{"compound": "ordered Sn0.5Si0.5O2", "space_group": "R-3m", "method": "r²SCAN", "computed band gap Eg [eV]": 2.29}
{"compound": "ordered In0.5Ga0.5AlO3", "space_group": "R3", "system": "-3% biaxial strain in (10-10), no Poisson relaxation", "method": "PBE+D3(BJ)", "computed band gap Eg [eV]": 3.34}
{"compound": "Lu2AsPO8", "space_group": "I-4m2", "method": "PBE0@PBE", "computed band gap Eg [eV]": 7.10}
{"compound": "ZrPtAs2Br2", "space_group": "Pm", "method": "rVV10", "computed band gap Eg [eV]": 0.00}
{"compound": "SrYGaO4", "space_group": "I4mm", "system": "at 16 GPa", "method": "HSE06@PBE", "remark": "doubtful: the pseudopotential, basis or grid may have caused an error", "computed band gap Eg [eV]": 5.59}
{"compound": "Hf2Si (dihafnium silicide)", "space_group": "R-3m", "method": "GGA-PBE", "computed band gap Eg [eV]": 0.00}
{"compound": "ordered SbTe0.5Se0.5", "space_group": "P3m1", "system": "+1% biaxial strain parallel to (0001)", "method": "LDA", "computed band gap Eg [eV]": 0.00}
{"compound": "GaAl3O6", "space_group": "R3", "method": "HSE06@PBE", "computed band gap Eg [eV]": 6.66, "experimental value": "GaAl3O6 (alloy, R-3c): band gap = 7.88 eV (film, XPS energy-loss onset)"}
{"compound": "In3Ga2AlN6", "space_group": "P3m1", "method": "GGA-PBEsol", "computed band gap Eg [eV]": 0.15}
{"compound": "La2MnCoPb2", "space_group": "P-4m2", "method": "WC", "computed band gap Eg [eV]": 0.00}
{"compound": "ordered W0.5Mo0.5O2", "system": "freestanding sheet", "method": "HSE06@PBE", "computed band gap Eg [eV]": 1.95}
{"compound": "Ca2BiNbO6", "space_group": "Pmm2", "method": "HSE06@PBE", "computed band gap Eg [eV]": 2.58}
{"compound": "SnHf3O8", "space_group": "P3m1", "system": "-1% biaxial strain parallel to (10-10)", "method": "GGA-PBE", "computed band gap Eg [eV]": 4.05}
{"compound": "Nb2ZrRe", "space_group": "P2/m", "method": "BLYP", "computed band gap Eg [eV]": 0.00}
{"compound": "ordered CdTe0.25Se0.75", "space_group": "P-43m", "method": "GGA-PBEsol", "computed band gap Eg [eV]": 0.41}
{"compound": "AuI (aurous iodide)", "space_group": "P4_2/ncm", "method": "HSE06@PBE", "computed band gap Eg [eV]": 2.13}
{"compound": "ordered Ga0.8Al0.2P0.2As0.8", "space_group": "Cm", "system": "+0.75% biaxial strain parallel to (001)", "method": "GGA-PBE", "computed band gap Eg [eV]": 1.08}
{"compound": "ordered Na0.5Li0.5MnS2", "space_group": "Pmm2", "system": "+1% biaxial strain parallel to (001)", "method": "vdW-DF2", "remark": "not the ground state", "computed band gap Eg [eV]": 0.00}
{"compound": "Be2C", "space_group": "Fm-3m", "system": "-2.25% uniaxial strain along [111], other dimensions held", "method": "GGA-PBEsol", "computed band gap Eg [eV]": 1.00}
{"compound": "CeZrNi4", "space_group": "F-43m", "system": "uniaxial strain ∥ [111]: +2%", "method": "LDA", "computed band gap Eg [eV]": 0.00}
{"compound": "CdGa", "space_group": "Pnma", "method": "GGA-PBEsol", "computed band gap Eg [eV]": 0.00}
{"compound": "ZnIn2PbO6", "space_group": "P-6m2", "method": "GGA-PBE", "computed band gap Eg [eV]": 0.00}
{"compound": "Nb4VC5", "space_group": "R-3m", "system": "-1% biaxial strain parallel to (11-20)", "method": "r²SCAN", "computed band gap Eg [eV]": 0.00}
{"compound": "ordered Ge0.9Si0.1", "space_group": "I-4m2", "system": "[001], [110] shear strain component = +2.25%", "method": "GFN1-xTB (tight binding)", "computed band gap Eg [eV]": 0.00}
{"compound": "CuI2 (copper diiodide)", "space_group": "P4_2/nmc", "method": "LDA", "computed band gap Eg [eV]": 0.00}
{"compound": "Sn2SeTe", "space_group": "R-3m", "system": "+4.5% shear strain between [1-100] and [0001]", "method": "rSCAN", "computed band gap Eg [eV]": 0.00}
{"compound": "InAlPAs", "space_group": "P3m1", "method": "HSE", "computed band gap Eg [eV]": 2.09}
{"compound": "FeBC", "space_group": "P-6m2", "method": "GGA-PBEsol", "computed band gap Eg [eV]": 0.00}
{"compound": "Ba2LaNbO6", "space_group": "C2/m", "system": "under uniaxial strain of +3% in the [001] direction, other dimensions fixed", "method": "vdW-DF-cx", "computed band gap Eg [eV]": 3.00}
{"compound": "FeSe", "system": "sheet, +1.5% biaxial strain in its plane", "method": "WC", "remark": "doubtful", "computed band gap Eg [eV]": 0.00}
{"compound": "GaSc5N6", "space_group": "P-6m2", "system": "+3% uniaxial strain along [0001]", "method": "GW (G0W0@PBEsol)", "computed band gap Eg [eV]": 2.16}
{"compound": "In2SbBi", "space_group": "P-4m2", "method": "MS2", "computed band gap Eg [eV]": 0.00}